Formula  Symmetry  System  lab value  Theory  Remark  Result
WS2  -  two-dimensional structure  -  DFT-PBEsol  -  average in-plane Young's modulus of the sheet 148.3 N/m
MoVS4  P-3m1  +0.5% uniaxial strain along [1-100]  -  LAK  -  magnetic moment 0.16 μB/atom
rhombohedral InPbS  R-3m  -  -  rev-vdW-DF2  -  heat of formation -0.24 eV atom⁻¹
hexagonal LuPO4  P6222  -  -  DFT-PBE  -  m_e* 0.53 m_e
Hf3NbN4  R-3m  -2% biaxial strain in the (0001) plane  -  RPBE  -  strain energy E_s 12.58 meV/atom; average in-plane normal stress (+ tensile, − compressive) -8.752 GPa
cubic Mg3Cu3As4  P-43m  -  -  DFT-PBEsol  -  bulk modulus K 72 GPa
trigonal FeCoMn  P3m1  -  -  DFT-PBEsol  doubtful  heat of formation 0.03 eV atom⁻¹
tetragonal Zr2GeSiO8  I-4  -  -  DFT-PBEsol  -  heat of formation -2.94 eV atom⁻¹
cubic SrRuO3  -  pressure: 7.5 GPa  SrRuO3 (orthorhombic perovskite, Pnma) at ambient pressure: saturation moment per atom = 0.28 μB  DFT-PBEsol  doubtful  magnetic moment 0.21 μB/atom
tetragonal YHfCu2Si4  P4mm  -  -  optB88-vdW  -  near-Fermi-level density of states (DOS, window half-width ≈ 0.2 eV) 0.443 states/eV per atom
trigonal In3Al3PAs5  P3m1  +3% equibiaxial strain in (0001)  -  DFT (LDA)  -  reciprocal of the direction-averaged inverse hole effective mass 0.095 m_e; average in-plane normal stress (+ tensile, − compressive) 3.904 GPa
orthorhombic HgAsNI2  Amm2  -  -  PET-OMat-S (machine-learned potential)  doubtful: it includes the strain energy of another functional's geometry  heat of formation 0.26 eV atom⁻¹
rhombohedral HfZr2TiO8  R-3m  -  -  DFT-PBEsol  -  heat of formation -3.38 eV atom⁻¹
orthorhombic Na2MnCl4  Pbam  ferromagnetic configuration  -  DFT-PBE  -  max. atomic spin moment m_s 4.359 μ_B
WMo  Cmmm  +1% biaxial strain in the (100) plane  -  EAM (force field)  without LO-TO splitting  maximum zone-center phonon frequency (no LO-TO splitting) 260 1/cm
orthorhombic Ta2O5  Cmmm  -1.2% equibiaxial strain in (001)  unstrained Ta2O5 (Pmmm): volume = 12.73 Å³/atom (diffraction)  DFT (LDA)  -  mean atomic volume 13.1 Å^3/atom
tetragonal Pb2SnTiO6  P4/mmm  -  -  DFT-PBEsol  -  bulk modulus K 176 GPa
trigonal TaW2N3  P-3m1  -  -  SevenNet-l3i5 (machine-learned potential)  -  mean atomic volume 10.2 Å^3/atom
sphalerite (ZnS)  -  -  shear modulus = 33 GPa (cubic, polycrystal, 293 K), Young's modulus = 87.6 GPa  DFT-PBEsol  -  modulus of rigidity (Hill average) 34.95 GPa; E_VRH 91.37 GPa; relative energy E_rel vs. the P63mc (form 1) polymorph -0.88 meV/atom
hexagonal ordered W0.75Mo0.25Se2  P-6m2  +0.75% uniaxial strain parallel to [1-100]  -  rev-vdW-DF2  -  mean atomic volume 20.7 Å^3/atom
TiNi6Al  P4/mmm  -  -  DFT-r2SCAN  -  near-Fermi-level density of states (DOS, window half-width ≈ 0.2 eV) 0.645 states/eV per atom
trigonal CdZnSeTe  P3m1  (0001) plane strained biaxially by +1%, remaining dimensions unchanged  -  DFT-PBE  without LO-TO splitting  maximum zone-center phonon frequency (no LO-TO splitting) 192 1/cm
GeHfO4  P63mc  -  -  DFT-PBE  -  heat of formation -2.49 eV atom⁻¹
hexagonal Sn  P63/mmc  -  Sn (I41/amd): volume = 27.05 Å³/atom (diffraction)  DFT-r2SCAN  -  mean atomic volume 35.3 Å^3/atom